Computed values

In the lab, SnS2 (CdI2 type, P-3m1) shows a smallest direct gap of 2.88 eV (single crystal, forbidden direct transitions, optical absorption). With SCAN, we obtain for orthorhombic SnS₂ (tin disulfide) [Pnnm, #58] (remark: doubtful: the gap is so narrow that the bands may be crossed or inverted) a calculated smallest valence-to-conduction band gap at the same k-point of 0.484 eV.
In the lab, unstrained GeO2 (hexagonal, quartz type, P3121) shows a band gap of 6.6 eV. Calculations on alpha-quartz GeO2 [P3121] (+6.75% shear strain between [1-100] and [11-20]) with HSE06 yield a calculated smallest valence-to-conduction band gap at the same k-point of 5.434 eV.
With B1WC, we obtain for cubic Na₃TeF [Pm3̄m, #221] (external pressure of 6 GPa) a calculated smallest valence-to-conduction band gap at the same k-point of 4.260 eV.
Calculations on orthorhombic ScInN₂ [Amm2, #38] with PBE0 yield a calculated smallest valence-to-conduction band gap at the same k-point of 2.901 eV.
With HSE06, we obtain for rhombohedral InGa₃P₃Sb [R3m, #160] ((0001) plane strained biaxially by +1%, remaining dimensions unchanged) a calculated smallest valence-to-conduction band gap at the same k-point of 0.335 eV, a strain energy of 2.531 meV per atom and an avg. in-plane stress (+ = tension) of 1.678 GPa.
Calculations on Li2Ag2SeTe [P-6m2] with HSE06 yield a calculated smallest valence-to-conduction band gap at the same k-point of 0.482 eV and a direction-averaged hole mass m_h (harmonic mean) of 0.192 m0.
With DD-r2SCANH, we obtain for BeS [P42/mnm] (+0.5% uniaxial strain along [001]) a calculated smallest valence-to-conduction band gap at the same k-point of 5.582 eV.
Calculations on layered hexagonal MgMoN₂ (+1% biaxial strain parallel to (0001)) with PBEsol yield a calculated smallest valence-to-conduction band gap at the same k-point of 1.582 eV.
Calculations on rhombohedral K₂BaSnI₆ [R3, #146] (-0.8% uniaxial strain parallel to [112̄0]) with HSE06 yield a calculated smallest valence-to-conduction band gap at the same k-point of 3.660 eV, a strain energy of 0.095 meV per atom and a stress along the uniaxial loading direction (positive for tension) of -0.077 GPa.
Calculations on orthorhombic SnGeSi₄ [Imm2, #44] (external pressure of 2 GPa) with PBEsol yield a calculated smallest valence-to-conduction band gap at the same k-point of 0.184 eV.
Calculations on irarsite (IrAsS) [P213] with HSE06 yield a calculated smallest valence-to-conduction band gap at the same k-point of 3.053 eV.
With B1WC, we obtain for monoclinic Ag₂AuGaF₆ [C2/m, #12] a calculated smallest valence-to-conduction band gap at the same k-point of 2.732 eV.
With M08-SO, we obtain for RaSrBr4 [R-3m] (+2% biaxial strain in the (0001) plane) a calculated smallest valence-to-conduction band gap at the same k-point of 6.620 eV.
With HSE06, we obtain for triclinic Li₂MgGeSe₃S [P1, #1] a calculated smallest valence-to-conduction band gap at the same k-point of 3.357 eV.
Calculations on rhombohedral Sn₂O₃ (tin sesquioxide) [R3̄, #148] (-1.2% biaxial strain parallel to (0001)) with HSE06 yield a calculated smallest valence-to-conduction band gap at the same k-point of 3.500 eV.
With HSE06, we obtain for hafnon (hafnium silicate) (+1% biaxial strain parallel to (110)) a calculated smallest valence-to-conduction band gap at the same k-point of 7.580 eV, a strain energy of 2.354 meV per atom and an avg. in-plane stress (+ = tension) of 3.475 GPa.
In the lab, SiO2 (P42/mnm) shows an optical gap of 8.75 eV (single crystal, 290 K, optical absorption threshold). With HSE06, we obtain for moganite (silica) [C2/c, #15] a calculated smallest valence-to-conduction band gap at the same k-point of 7.959 eV.
Calculations on trigonal CsInW₂O₈ [P3̄m1, #164] with HSE06 yield a calculated smallest valence-to-conduction band gap at the same k-point of 6.409 eV.
With N12-SX, we obtain for trigonal In₃Ga₅Sb₈ [P3m1, #156] a calculated smallest valence-to-conduction band gap at the same k-point of 0.201 eV.
Experimentally, unstrained ScVO4 (I41/amd) has an optical gap of 3.49 eV (77 K, lowest band of the luminescence excitation spectrum). Calculations on monoclinic ScVO₄ (scandium vanadate) [P2/c, #13] (-2.4% uniaxial strain parallel to [010]) with r2SCANh yield a calculated smallest valence-to-conduction band gap at the same k-point of 3.255 eV.
Calculations on FrAlTe2 [P63/mmc] with HSE06 yield a calculated smallest valence-to-conduction band gap at the same k-point of 1.583 eV and a direction-averaged hole mass m_h (harmonic mean) of 0.473 m0.
Calculations on trigonal Ba₃SrNb₂O₉ [P3̄m1, #164] (+1% uniaxial strain parallel to [112̄0]) with rev-vdW-DF2 yield a calculated smallest valence-to-conduction band gap at the same k-point of 3.030 eV.
With GAM, we obtain for tetragonal CsLiI₂ [P4/nmm, #129] a calculated smallest valence-to-conduction band gap at the same k-point of 3.479 eV.
Calculations on α-lithium oxide (+1.6% uniaxial strain parallel to [110]) with MS-PBEl yield a calculated smallest valence-to-conduction band gap at the same k-point of 5.766 eV.